DFT results

- Nb4Ru (I4/m): PBEsol calculated band-gap energy 0.0 eV
- Al1 In1 Ra1 Te4 (I222, #23), +2.4% uniaxial strain along [100]: r²SCAN+rVV10 calculated band-gap energy 1.5 eV
- CaZrN2 (R-3m): TASK calculated band-gap energy 1.3 eV
- Co1 Ni8 (I4/mmm, #139): HSE06 calculated band-gap energy 0.0 eV
- Ag1 Ba1 Ge3 (Fmm2, #42): r²SCAN calculated band-gap energy 0.0 eV
- Cs2SiF6 (Fm-3m): HSE06 calculated band-gap energy 9.2 eV
- Sn4S7Se (R3m): HSE06 calculated band-gap energy 1.8 eV
- Au1 Nb1 Ti1 (P4/nmm, #129), at 4 GPa: HSE06 calculated band-gap energy 0.0 eV
- H (Pa-3), at 3 GPa: RS-DDH calculated band-gap energy 12.9 eV [experimental value: H2 (solid, P63/mmc) at ambient pressure: optical gap 11.1 eV (solid hydrogen, absorption edge, approximate)]
- Cu1 In2 Nb1 (P4/mmm, #123): HSE06 calculated band-gap energy 0.0 eV
- Ge2 Hf1 O8 Pb1 (C2/m, #12): HSE06 calculated band-gap energy 2.7 eV
- Cd1 Pb1 Se3 Sn1 (P3m1, #156), on the lattice of PbCdSnS3: HSE06 (remark: doubtful) calculated band-gap energy 0.3 eV
- Ba3Sc2Cu2O5S2 (I4/mmm), -1.5% uniaxial strain along [001]: r²SCAN50 calculated band-gap energy 5.9 eV [experimental value: unstrained Ba3Sc2Cu2O5S2 (I4/mmm): band gap 3.27 eV (powder, diffuse reflectance)]
- B3P2Sb (Imm2): HSE06 calculated band-gap energy 1.2 eV
- Cu3 Mg2 Sb1 (P-3m1, #164): LDA calculated band-gap energy 0.0 eV
- MgTe (magnesium telluride) (P3m1, #156): HSE06 calculated band-gap energy 3.3 eV [experimental value: MgTe (phase not stated): band gap 3.49 eV]
- Pb3SnSe3S (Cm): HISS (remark: doubtful: the cells may differ in a second way, such as a distortion that only some of them made, so their differences needn't come from the stated change) calculated band-gap energy 0.8 eV
- TiZn2Si (P4/mmm), +2% biaxial strain in the (001) plane: HSE06 calculated band-gap energy 0.0 eV
- S7 Se1 Ti3 Zr1 (P3m1, #156): vdW-DF3-opt1 calculated band-gap energy 0.0 eV
- As1 B2 N1 (P-4m2, #115): GFN1-xTB (tight binding) calculated band-gap energy 2.1 eV
- Ni2B (dinickel boride) (I4/mcm, #140), -2.4% uniaxial strain along [001]: HISS calculated band-gap energy 0.0 eV [experimental value: unstrained Ni2B (I4/mcm): band gap 0 eV (metallic, no gap)]
- Au1 F6 Fe1 (R-3, #148), +1.6% biaxial strain in the (10-10) plane, other dimensions held: GW (G₀W₀@HSE06) calculated band-gap energy 3.4 eV
- Mg2 O3 Zn1 (P3m1, #156), at 6 GPa: HSE06 calculated band-gap energy 3.8 eV
- Cl2 F2 La2 Se1 (R-3m, #166), +1.2% uniaxial strain along [1-100]: DD-r²SCANH+SOC calculated band-gap energy 4.5 eV